Simulation summary

compound, symmetry, system, observed, method, remark, result
Ge3SiO8, R-3, -, -, HSE06, -, theoretical bandgap 3.64 eV
Y₂ScPt₆Pd₃, C2/m, -, -, PBEsol, -, DOS near EF (about ±0.4 eV) 0.682 states/eV per atom; isotropic shear modulus μ (Hill approximation) 78.05 GPa; Hill Young's modulus EH 205.5 GPa; maximum zone-centre vibrational frequency of the computational cell 226.3 1/cm; mixing enthalpy with respect to P4/mmm YPt₂Pd and P4/mmm ScPt₂Pd 9.320 meV/atom; VRH Poisson's ratio 0.317
TiMoGe2Si2, Amm2, -2% uniaxial strain along [001], -, SOGGA, -, cell volume per atom 14.1 Å³/atom
eta-trimanganese dinitride, I4/mmm, uniaxial [001] strain of -0.8%, "unstrained Mn3N2 (I4/mmm): ordered moment 3.4 μB (for Mn, 11 K, neutron powder diffraction)", r2SCAN+rVV10, -, DOS near EF (about ±0.4 eV) 0.317 states/eV per atom; largest local spin magnetic moment μ_spin 3.488 Bohr magnetons
CaZnSi₃, I4mm, -, -, PBEsol, doubtful, ωp ∥ c 2.771 eV; ρλ along the c-axis 47.90 10⁻¹⁶ Ω m²
ZrOTe, P4/nmm, -, -, PBEsol, -, cell volume per atom 19.4 Å³/atom
CsAgAsCl6, C2, "+1% uniaxial strain along [001], other dimensions held", -, LDA, "doubtful: the average over energy may be far from the value at the Fermi level itself, and can even change the other way", DOS near EF (about ±0.2 eV) 0.577 states/eV per atom
BaLaHf₂O₆, P4/mmm, -, -, r2SCAN, -, volumetric mass density 8.481 g/cc; mean NN distance 2.232 angstrom; unit-cell parameter a 4.152 angstrom; unit cell dimension c 8.281 angstrom; mean distance d_avg of the 6 nearest atoms from the Hf site 2.076 angstrom
BaCa₃SbTe₂Cl, Immm, -, -, mBEEF, -, cell volume per atom 35.4 Å³/atom
Ba₂Sr₂AsSbI₂, P2/m, -, -, HSE06, without LO-TO splitting, highest phonon wavenumber at q = 0 (without LO–TO splitting) 140 1/cm
B2 PdAl, Pm3̄m, +1.12% shear deformation between [110] and [001], -, HSEsol, -, DOS near EF (about ±0.2 eV) 0.255 states/eV per atom; avg. Fermi velocity vF 12.77 10⁵ m/s; total energy per atom referenced to zero strain 0.492 meV/atom; stress in shear 0.921 GPa
Ca₄Cu₄As₂BiSb, Imm2, -, -, r2SCAN, doubtful: the cell and its end members may not have kept one structure, mixing enthalpy with respect to P6̄m2 Ca₂Cu₂AsSb and P6̄m2 Ca₂Cu₂AsBi -0.462 meV/atom